First-principles data

DFT (r2SCAN) predicts that ScHf6TiN10 (Cm) has a net spin moment of 0.0 Bohr magnetons per atom.

DFT (r2SCAN) gives cubic ordered Na₀.₅Li₁.₅O (Ia3̄) a heat of formation of -1.8 eV per atom.

the study of a defect (r2SCAN+rVV10, against HSE06's band edges) predicts that a Cl dopant on a Se site (Cl(Se)) in trigonal Y₄As₂Se₃ (P3̄m1) has a defect formation energy (DFE) with E_F at the center of the band gap, under defect-favoring growth conditions of -0.78 eV.

DFT (r2SCAN) gives monoclinic rubidium titanium nitride (RbTi₃N₄) (P2₁/m) an atomic volume of 16 Å^3/atom.

DFT (r2SCAN) gives the (112̄1) facet of hexagonal hafnium nitride (Hf₃N) (P6₃22) a γ_surf of 2.2 J m⁻².

HSE06+D3 predicts that rhombohedral bismuth rhodium oxide (BiRhO₃) (R3̄) has a calculated band gap of 2.4 eV. Experiment gives BiRhO3 (Pnma) a band gap of 1.3 eV (powder, diffuse reflectance).

r2SCAN+rVV10 predicts that Ba2FeS4 (P21/m) has a theoretical density of 4.28 g/cm³, a formation energy ΔE_cp relative to the most competing phases of 28 meV/atom, a cohesive energy (E_coh) of 4.72 eV per atom and an electronic DOS g(E_F) of 0.16 per eV per atom.

hybrid DFT (HSE06) predicts that zinc-blende BP has a calculated E_g^dir of 4.34 eV. Experimentally, BP (F-43m) has a smallest direct gap of 4.25 eV (film, photo- and electroreflectance).